Calculated properties

PET-OMAD-S+D3(BJ) (machine-learned potential) predicts that monoclinic Sb4Se3SI4 in Pm (+2% uniaxial strain along [100]) has an E_strain of 1.209 meV per atom and a σ (uniaxial, tension positive) of 0.704 GPa. PBEsol predicts that Cr2SbTe in P-6m2 (-2.4% biaxial strain in the (0001) plane) has a density of states within about 0.2 eV of the Fermi energy of 0.612 states/eV per atom, a Fermi-surface average of vF of 3.890 10⁵ m/s, a spin polarization around the Fermi energy of 29.06 %, a largest local magnetic moment (spin contribution) of 2.890 μ_B, an E_strain of 10.84 meV per atom and an average in-plane stress (tensile positive) of -3.596 GPa. GW (G0W0@PBE) predicts that InAl5As6 in Pmm2 has a calculated direct band gap of 1.760 eV. PBEsol gives rock-salt BaS an ε(0) of 14.5. Measurements on it find a static permittivity of 11.3. PBEsol gives Sc3InN4 in C2/m (C2/m order with 42% unlike pairs) an E_form of -1.72 eV/atom. PBE predicts that hexagonal ordered CrP0.5Sb0.5 in P-6m2 (on the lattice of Cr2PAs) has a net spin moment of 0.94 μB/atom. SevenNet-0 (machine-learned potential) predicts that rhombohedral B2NP in R3m has a single-crystal elastic constant C44 of 87.24 GPa, a polycrystalline Poisson's ratio ν (Hill average) of 0.358, an empirical-model Hv of 11.75 GPa, a longitudinal sound velocity vl (polycrystalline) of 10.56 km/s, a polycrystalline shear wave velocity of 4.958 km/s and a Debye temperature from elastic constants of 806.8 K. PBE gives MgO in R-3m a volume per atom of 9.7 Å³/atom. When MgO (Fm-3m) is measured, the volume is 9.34 Å³/atom (diffraction). SevenNet-0 (machine-learned potential) predicts that YPb3 in Pm-3m has a G_Hill of 7.59 GPa, an E_Hill of 21.65 GPa, a single-crystal elastic constant C11 of 55.29 GPa, a single-crystal elastic constant C12 of 46.66 GPa, a single-crystal elastic constant C44 of 11.07 GPa and a polycrystalline Poisson's ratio ν (Hill average) of 0.427. PET-MAD-S 1.6 (machine-learned potential) predicts that CsCl-type AlRu (+1.6% uniaxial strain along [001], other dimensions held) has a lowest zone-center optical phonon frequency (negative if imaginary) of 308.8 cm-1. LDA predicts that beta-Cu2HgI4 in I-42m (+2.4% biaxial strain in the (100) plane) has a calculated band gap Eg of 0.76 eV. As measured, Cu2HgI4 (I-42m) has a band gap of 1.96 eV (film, optical measurement). HSEsol gives cubic Cu2O in Pn-3m (+2.4% biaxial strain in the (111) plane, other dimensions held) a calculated band gap Eg of 1.90 eV. Measurements on unstrained Cu2O (cuprite, Pn-3m) find a band gap of 2.17 eV. revPBE predicts that Sc2Al3GaN6 in P4mm has a calculated direct band gap of 0.773 eV. PBE+U predicts that trigonal Hf3SnPb2O9 in P-3m1 has an electron effective mass of 0.28 m0. PET-MAD-S 1.6 (machine-learned potential) gives rhombohedral ordered Mg0.5Hg0.5S in R3m a bulk modulus B of 56 GPa. PBE predicts that tetragonal FeMnBi2O6 in P4/mmm (at 8 GPa) has a volume per atom of 11.1 Å³/atom. PBEsol+D3(BJ) gives cubic ordered ZnTe0.25Se0.75 in P-43m a calculated band gap Eg of 1.11 eV. PBEsol predicts that monoclinic ordered NiSi0.25Ge0.75 in Pm (+2% uniaxial strain along [010], other dimensions held) has a mean nearest-neighbour distance of 2.319 Å, a minimum first-shell distance around Si of 2.267 Å and a longest Si–X distance (X = first-shell neighbor) of 2.436 Å. PBEsol gives hexagonal NiCe2Si3 in P-6m2 (+3% uniaxial strain along [11-20], other dimensions held) a mean nearest-neighbour distance of 2.555 Å, a minimum first-shell distance around Ce of 2.967 Å and a longest Ce–X distance (X = first-shell neighbor) of 3.142 Å. MACE-MPA-0 (machine-learned potential) gives SnSi7 in P3m1 a volume per atom of 22.2 Å³/atom. SCAN gives a 2D sheet of MoTaSe4 (+2% uniaxial strain in its plane, at right angles to a shortest lattice vector, other dimensions held) a density of states within about 0.2 eV of the Fermi energy of 0.480 states/eV per atom. PBE gives Sn2Ge3 in R-3m (-1.6% biaxial strain in the (0001) plane) a lattice constant a of 4.265 Å, a length of lattice vector c of 53.48 Å, a D_calc of 5.386 g/cc, a mean nearest-neighbour distance of 2.584 Å, a minimum first-shell distance around Sn of 2.642 Å and a longest Sn–X distance (X = first-shell neighbor) of 2.875 Å. PBEsol predicts that a sheet of Re2SSe3 has a density of states within about 0.2 eV of the Fermi energy of 0.233 states/eV per atom. PET-OMAD-S (machine-learned potential) predicts that hexagonal BN in P-6m2 (remark: doubtful: it includes the strain energy of another functional's geometry) has a ΔE (vs. R3m phase) of 1.03 meV per atom.